| Formula | Symmetry | Case | Functional | Remark | Result | measured |
|---|---|---|---|---|---|---|
| tetragonal LaYAl2O6 | I-42m, No. 121 | ε_[001] = -3%, uniaxial | DFT (r2SCAN) | doubtful | harmonic average of the effective mass of holes over crystal directions 1.983 m₀ | - |
| CuSnO2 | - | sheet, +2.25% biaxial strain in its plane | PET-OMAD-S (machine-learned potential) | - | E_strained − E_unstrained 11.42 meV/atom; average in-plane stress (tensile positive) 2.149 N/m | - |
| orthorhombic ordered Mg0.5Zn0.5O | Ima2, No. 46 | +2.25% strain along [010], no Poisson relaxation | HSE06@PBE | - | calculated smallest valence-to-conduction band gap at the same k-point 3.468 eV | Mg0.5Zn0.5O (alloy, P63mc): band gap = 4.5 eV (film) |
| zincblende InP | F-43m, No. 216 | -2% equibiaxial strain in (001) | rev-vdW-DF2 | - | volume 25.6 Å³ per atom | unstrained InP (F-43m): volume = 25.27 Å³/atom (diffraction) |
| ScCu2InO4 | P-3m1 | +2% biaxial strain in the (0001) plane, other dimensions held | DFT (r2SCAN) | - | calculated VBM–CBM gap 0.94 eV | - |
| GeTi3O8 | P312 | - | GFN1-xTB (tight binding) | - | CBM effective mass 2.30 m₀ | - |
| orthorhombic Ga2B3P5 | Imm2, No. 44 | - | DFT (PBEsol) | - | calculated VBM–CBM gap 0.28 eV | - |
| trigonal TiO2 | P3221, No. 154 | +0.8% equibiaxial strain in (0001) | DFT (PBEsol) | - | lowest optical-branch frequency at the BZ center (negative for an imaginary mode) 26.94 1/cm | - |
| GeCO4 | C2 | - | DFT (PBE) | - | volume 11.7 Å³ per atom | - |
| LaLuO3 | P3m1 | +1.6% biaxial strain in the (0001) plane | MACE-MPA-0 (machine-learned potential) | - | lowest optical-branch frequency at the BZ center (negative for an imaginary mode) 79.95 1/cm | - |
| rhombohedral B2AsSb | R3m, No. 160 | - | DFT (LDA) | - | calculated VBM–CBM gap 0.82 eV | - |
| CdMnCl4 | - | sheet, -2% uniaxial strain in its plane, at right angles to a shortest lattice vector | PBE+U | - | electron affinity χ 3.56 eV | - |